DFT results

CuGaHf (No. 189) | HSE06 (remark: without LO-TO splitting) | top optical phonon: 234 cm-1
Ag2LiSbSe4 (No. 82) | r2SCAN0 | volume: 27 Å³/atom
ordered K0.4Na0.6Br (No. 12) | PET-MAD-S 1.6+D3(BJ) (machine-learned potential) | energy of formation: -2.0 eV/atom
Zr4HfSiN2 (P-6m2), +2.4% biaxial strain in the (0001) plane, other dimensions held | HSE06 | computed band gap: 0.0 eV
C4H10Br2CuN10 (No. 2) | r2SCAN+D3(BJ) | volume: 11 Å³/atom; vs experiment: volume 11.06 Å³/atom (295 K, diffraction)
AgCu2GaS4 (Pmn21) | PET-MAD-S 1.6 (machine-learned potential) | shear modulus (Hill average): 17.42 GPa | Young's modulus (Hill average): 48.43 GPa | Poisson's ratio (Hill average): 0.390 | longitudinal speed of sound in a polycrystal: 4.553 km/s | transverse speed of sound in a polycrystal: 1.936 km/s | elastic Debye temperature: 242.8 K
ordered Zr0.5Ti0.5Se1.5Te0.5 (No. 8), -1% (100) biaxial strain | TM | density of states within about 0.2 eV of the Fermi level: 0.222 states/eV per atom
C2Nb2SiTa2 (No. 160), +1.2% (0001) biaxial strain | PBEsol | volume: 14 Å³/atom
C2H6N10S2 (P-1) | HSE06+D3 | lattice constant a: 5.441 Å | lattice constant b: 5.824 Å | lattice constant c: 7.137 Å | density: 1.819 g/cm³ | mean distance to the nearest neighbour: 1.249 Å | shortest distance from C to its first shell of neighbours: 1.327 Å
alpha′-Ag3In (Pm-3m) | r2SCAN | volume: 18 Å³/atom; vs experiment: volume 17.79 Å³/atom (diffraction)
Co3Pt2PdNi2 (Pmmm), +2.4% uniaxial strain along [001] | LDA | density of states within about 0.2 eV of the Fermi level: 1.268 states/eV per atom | spin polarisation near the Fermi level: -68.23 % | largest spin moment on one atom: 1.905 μB
ecandrewsite (O3TiZn), under uniaxial strain of -1% in the [0001] direction | r2SCAN (remark: doubtful) | hole mass (harmonic mean over directions): 1.460 m_e